When rubidium azide (space group No. 123) is calculated with PET-MAD-S 1.6 (machine-learned potential), the volume is 19.6 Å³ per atom.
When T2-Al2MgC2 (+2% [11-20] uniaxial strain) is calculated with PBEsol, the volume is 11.5 Å³ per atom. Experimentally, unstrained Al2MgC2 (P-3m1) has a volume of 11.49 Å³/atom (298 K, diffraction).
We ran PBEsol on B2 WTa (superlattice with 1/1 periodicity) and found that its volume is 16.5 Å³ per atom.
We ran EAM (force field) on AlCuTi2 (space group No. 139) and found that its volume is 16.1 Å³ per atom.
When Li4Zn4P3N (space group P-43m) is calculated with PBEsol, the volume is 13.9 Å³ per atom.
We ran PET-OMat-S (machine-learned potential) on ordered Mg0.5Zn0.5Se (space group No. 156) and found that its volume is 25.3 Å³ per atom.
When calcium magnesium nitride (space group No. 164) is calculated with PBE+D3, the volume is 13.4 Å³ per atom.
When zinc-blende cadmium sulfide is calculated with PBEsol, the volume is 24.8 Å³ per atom. In experiments on it, the volume is 24.81 Å³/atom (diffraction).
When RuRh (space group No. 156) is calculated with r2SCAN, the volume is 13.6 Å³ per atom.
When alpha-calcium fluoride is calculated with PET-OMAD-S (machine-learned potential), the volume is 13.3 Å³ per atom. When it is measured, the volume is 13.50 Å³/atom (100 K, diffraction).
We ran SevenNet-0 (machine-learned potential) on Nb2W3 (space group No. 139) and found that its volume is 16.9 Å³ per atom.
When tetragonal platinum(II) sulfide (-1.5% [001] uniaxial strain) is calculated with GFN1-xTB (tight binding) (remark: doubtful: it relaxed to a cell whose proportions differ from the given one's by over 8%), the volume is 18.7 Å³ per atom. In the lab, unstrained PtS (P42/mmc) shows a volume of 18.36 Å³/atom (diffraction).